First-principles data

* ordered SnS0.5Se0.5Te (P3m1, no. 156), under biaxial strain of -2% in the (0001) plane: HSE06+D3(BJ) volume 25.5 Å³ per atom
* ordered PbS0.8Te0.2 (R-3m, no. 166), under biaxial strain of +2% in the (11-20) plane: GGA-PBEsol energy relative to the unstrained cell 6.682 meV/atom, mean in-plane stress, positive in tension 1.919 GPa
* InHI (Immm, no. 71): evGW0@PBEsol calculated smallest direct gap 2.716 eV
* RbMgBi (P4/nmm, no. 129), under biaxial strain of -1.5% in the (110) plane: B1WC volume 34.1 Å³ per atom
* Hf4SnC2As (P-6m2): MACE-MPA-0 (machine-learned potential) lowest optical phonon at the zone centre (negative if imaginary) 59.03 cm⁻¹
* YLuNb2O8 (Cm, no. 8): MACE-MPA-0 (machine-learned potential) lowest optical phonon at the zone centre (negative if imaginary) 40.55 cm⁻¹
* Rb2MnI4 (I4/mmm, no. 139): DFT-LDA largest spin moment on one atom 4.134 μB
* CaZn2As2 (P-3m1): DFT-LDA lowest optical phonon at the zone centre (negative if imaginary) 64.81 cm⁻¹
* In2AlGaTe6 (P1): r²SCAN energy of formation -0.46 eV per atom
* Ru5Ni (P-6m2), +3.6% uniaxial strain along [1-100]: AM05 volume 13.0 Å³ per atom
* In4N2PAs (Pm, no. 6), applied [010]–[001] shear of +2.25%: DFT-LDA density of states within about 0.2 eV of the Fermi level 0.156 states/eV per atom, energy relative to the unstrained cell 1.042 meV/atom, shear stress 0.690 GPa
* NaCaYF6 (P3, no. 143): r²SCAN elastic constant C33 160.2 GPa, elastic constant C44 52.52 GPa, Poisson's ratio (Hill average) 0.268, longitudinal speed of sound in a polycrystal 6.165 km/s, transverse speed of sound in a polycrystal 3.471 km/s, elastic Debye temperature 500.7 K
* rock-salt SnSe, ε_[110] = -1.2%, uniaxial: GGA-PBEsol calculated band gap 0.00 eV [experiment: unstrained SnSe (orthorhombic distorted rock salt): band gap 0.9 eV (300 K, indirect)]
* Al2TeSe4 (I4/m, no. 87), ε_[110] = -3%, uniaxial: PBEsol+D3(BJ) (remark: doubtful: the k-points may have missed a band edge, or a crossing of bands) calculated band gap 1.43 eV
* Ag2B (P63/mmc, no. 194): AM05 energy of formation 0.70 eV per atom
* NaYS2 (R-3m, no. 166): PBE0-1/3 calculated smallest direct gap 5.505 eV
* ordered Mg0.8Zn0.2S (I4/m, no. 87): r2SCAN+D3(BJ) mean electron mass 0.43 electron masses
* Fr2LuAgBr6 (Fm-3m, no. 225), ε_[110] = +1.5%, uniaxial: GGA-PBEsol (remark: without LO-TO splitting) top optical phonon 183 cm⁻¹
* BaCrF6 (R-3m, no. 166), under biaxial strain of -1% in the (0001) plane: DFT-LDA net moment 0.25 μB per atom
* WTiZrSnS8 (P-1): r²SCAN energy of formation -1.06 eV per atom
* rutile GeO2, ε_[001] = +1.6%, uniaxial: GGA-PBEsol energy relative to the unstrained cell 2.958 meV/atom, uniaxial stress, positive in tension 6.228 GPa
* HfTiSe4 (P2/m): r2SCAN+D3(BJ) (remark: without LO-TO splitting) top optical phonon 276 cm⁻¹
* D019 Ni3Sn: r²SCAN energy of formation -0.13 eV per atom [experiment: formation enthalpy -97.3 kJ/mol (298 K)]
* wolframite InTaO4 (P2/c): SevenNet-l3i5 (machine-learned potential) volume 12.5 Å³ per atom [experiment: volume 11.98 Å³/atom (diffraction)]
* CuGaTe2 (R-3m, no. 166): DFT-LDA volume 21.1 Å³ per atom
* ZrPdSn (F-43m): DFT-LDA volume 20.4 Å³ per atom [experiment: volume 21.05 Å³/atom (diffraction)]
* BaLaCuO4 (I4mm, no. 107), under biaxial strain of +2% in the (001) plane: MACE-MPA-0 (machine-learned potential) lowest optical phonon at the zone centre (negative if imaginary) 76.63 cm⁻¹
* Re2MoS3Se2Te (Cm): r2SCAN+D3(BJ) energy of formation -0.48 eV per atom
* cubic ZrN, -2.4% biaxial strain parallel to (111), zero out-of-plane strain: MACE-MPA-0 (machine-learned potential) lowest optical phonon at the zone centre (negative if imaginary) 456.6 cm⁻¹
* HfMo4 (R-3m, no. 166): MGGAC density of states within about 0.2 eV of the Fermi level 0.480 states/eV per atom
* delafossite CuGaO2 (R-3m, no. 166), ε_[0001] = -0.8%, uniaxial: r²SCAN calculated smallest direct gap 2.251 eV [experiment: unstrained CuGaO2 (Pna21): band gap 1.47 eV (powder, diffuse reflectance absorption edge)]
* C54-TiSi2, under biaxial strain of -0.8% in the (100) plane: GGA-PBEsol volume 13.6 Å³ per atom [experiment: unstrained TiSi2 (Fddd): volume 14.14 Å³/atom (diffraction)]